Simulation summary

* wurtzite BeS in P63mc: MACE-MPA-0 (machine-learned potential) mean atomic volume 14.7 Å³ per atom
* orthorhombic ordered Si₀.₁Ge₀.₉ in Imm2, No. 44, -1.5% biaxial strain in the (100) plane: RPBE calculated energy gap 0.33 eV
* Ni3Sn2Sb2 in C2/m, +2% biaxial strain in the (001) plane, other dimensions held: r2SCAN meta-GGA density of states within about 0.2 eV of the Fermi energy 0.424 states/eV per atom, total energy per atom referenced to zero strain 10.55 meV/atom, mean biaxial stress (tension positive) 4.388 GPa
* KNi2Hg9 in P6/mmm: MACE-MPA-0 (machine-learned potential) (remark: without LO-TO splitting) highest Γ-point phonon frequency 178 cm^-1
* orthorhombic TiIrO₄ in Cmmm, No. 65, -1% uniaxial strain along [001]: MACE-MPA-0 (machine-learned potential) mean atomic volume 11.1 Å³ per atom
* tetragonal Mg₆Zn₂CN in P4/mmm, No. 123, +1.6% biaxial strain in the (100) plane: PET-OMat-S (machine-learned potential) total energy per atom referenced to zero strain 3.413 meV/atom, mean biaxial stress (tension positive) 2.011 GPa
* β-SiC: RPBE mean atomic volume 10.7 Å³ per atom [experimental value: volume = 10.35 Å³/atom (diffraction)]
* monoclinic SrMg₃Ni₂O₆ in Cm, No. 8: PBE+U E_f -2.33 eV per atom